First-principles data

HSE12 run on BeO in Pm-3n, No. 223, neutral native oxygen interstitial (O(i)), supercell of 48 atoms finished: calculated widest gap near the Fermi level = 7.606 eV, calculated gap between filled and empty levels = 7.606 eV [experiment: undoped BeO (P63mc): band gap 10.59 eV (ground-state structure, not zinc-blende)]
GGA-PBEsol run on BaTa2As2O11 in R-3m, No. 166, substitutional niobium impurity at the tantalum site (Nb(Ta)), Nb doping level: 12.5% finished: calculated widest gap near the Fermi level = 2.666 eV, calculated gap between filled and empty levels = 2.666 eV
r2SCAN meta-GGA run on PbClBr in Pnma, In substituting for Pb, 1 in 8 (remark: doubtful) finished: calculated widest gap near the Fermi level = 1.519 eV
r²SCAN+D3(BJ) run on SrRuIrO6 in P312 (remark: doubtful) finished: calculated widest gap near the Fermi level = 0.299 eV, calculated gap between filled and empty levels = 0.299 eV
HSE06 hybrid DFT run on Si3Ge2Sn in Pmm2, Sb substituting for Sn (site 1 of 2), 1 in 4 finished: calculated widest gap near the Fermi level = 0.553 eV, calculated gap between filled and empty levels = 0.000 eV
HISS run on SnGe7Se3Te5 in Pm, No. 6 finished: calculated widest gap near the Fermi level = 0.493 eV, calculated gap between filled and empty levels = 0.493 eV
optB88-vdW run on ScPbIO6 in P312, neutral H interstitial, 27-atom cell finished: calculated widest gap near the Fermi level = 1.130 eV, calculated gap between filled and empty levels = 0.343 eV
HSE06 hybrid DFT run on SiO2 in I-42d, Bi substituting for Si, 1 in 16 finished: calculated widest gap near the Fermi level = 4.068 eV, calculated gap between filled and empty levels = 1.681 eV, net spin moment of the cell = 1 μB, largest spin moment on one atom = 0.171 μB [experiment: undoped SiO2 (phase not stated): band gap 8.95 eV]
sX-LDA run on CuAlSSe in I2_12_12_1, No. 24, substitutional gallium impurity at the aluminum site (Ga(Al)), site fraction 1/8 finished: calculated widest gap near the Fermi level = 2.551 eV, calculated gap between filled and empty levels = 2.551 eV
HSE06 hybrid DFT run on Mn2SCl2 in C2/m, Fe substituting for Mn, 1 in 12 finished: calculated widest gap near the Fermi level = 3.457 eV, calculated gap between filled and empty levels = 3.457 eV, net spin moment of the cell = 1 μB, largest spin moment on one atom = 4.540 μB
OFR2 run on SrSiO3 in Pm-3m, Nb substituting for Si, 12.5% Nb finished: calculated widest gap near the Fermi level = 2.800 eV, calculated gap between filled and empty levels = 0.000 eV
HSE06 hybrid DFT run on 2H-BaNiO3 in P63/mmc, Ge substituting for Ni, 1 in 6 finished: calculated widest gap near the Fermi level = 3.364 eV, calculated gap between filled and empty levels = 3.364 eV
CAM-B3LYP run on In7AlP2As6 in Pmm2, No. 25, substitutional antimony impurity at the phosphorus site (Sb(P)) (next to 4 In), site fraction 1/4 finished: calculated widest gap near the Fermi level = 3.043 eV, calculated gap between filled and empty levels = 3.043 eV
r2SCAN meta-GGA run on HfTiPt2Se8, substitutional aluminum impurity at the platinum site (Al(Pt)) (site 1 of 2) in a sheet, site fraction 1/4 finished: calculated widest gap near the Fermi level = 0.755 eV, calculated gap between filled and empty levels = 0.000 eV
HSE06 hybrid DFT run on Ga2GeO5 in Pnnm, No. 58 finished: calculated widest gap near the Fermi level = 4.494 eV, calculated gap between filled and empty levels = 4.494 eV
HSE06 hybrid DFT run on delafossite AgAlO2 in R-3m, Ru substituting for Al, 1 in 7 finished: calculated widest gap near the Fermi level = 1.944 eV, calculated gap between filled and empty levels = 1.944 eV, net spin moment of the cell = 1 μB, largest spin moment on one atom = 0.877 μB [experiment: undoped AgAlO2 (3-layer polytype, R-3m): band gap 3.2 eV (powder, diffuse reflectance)]
MVS run on fergusonite YNbO4 in C2/c, No. 15, substitutional rhenium impurity at the yttrium site (Re(Y)), site fraction 1/8 finished: calculated widest gap near the Fermi level = 1.727 eV, calculated gap between filled and empty levels = 0.727 eV [experiment: undoped YNbO4 (monoclinic fergusonite, C2/c): band gap 4.55 eV (powder, UV-vis diffuse reflectance)]
PBEsol+D3(BJ) run on Al6Ge5 in R-3c, No. 167, substitutional antimony impurity at the germanium site (Sb(Ge)) (6-fold site), site fraction 1/30 finished: calculated widest gap near the Fermi level = 0.352 eV, calculated gap between filled and empty levels = 0.000 eV
B3PW91 run on Ga2Al3N4P in I-4m2, No. 119 finished: calculated widest gap near the Fermi level = 1.211 eV, calculated gap between filled and empty levels = 1.211 eV
HISS run on MgBi2O6 in P42/mnm, Ag substituting for Bi, 1 in 8 finished: calculated widest gap near the Fermi level = 2.007 eV, calculated gap between filled and empty levels = 2.007 eV [experiment: undoped MgBi2O6 (trirutile, P42/mnm): band gap 1.66 eV (powder, UV-Vis diffuse reflectance)]
HSE06 hybrid DFT run on CsGaSe2 in C2/c finished: calculated widest gap near the Fermi level = 3.467 eV, calculated gap between filled and empty levels = 3.467 eV
GGA-PBEsol run on cubic WO3 finished: calculated widest gap near the Fermi level = 0.529 eV, calculated gap between filled and empty levels = 0.529 eV [experiment: WO3 (monoclinic, P21/c): band gap 2.8 eV]
r²SCAN+D3(BJ) run on In3Al2PAs4 in Imm2, No. 44 finished: calculated widest gap near the Fermi level = 1.075 eV, calculated gap between filled and empty levels = 1.075 eV
GGA-PBEsol run on K3NaP2O6F2 in P-3m1, neutral Na-on-K antisite (6-fold site), 42-atom cell finished: calculated widest gap near the Fermi level = 4.552 eV, calculated gap between filled and empty levels = 4.552 eV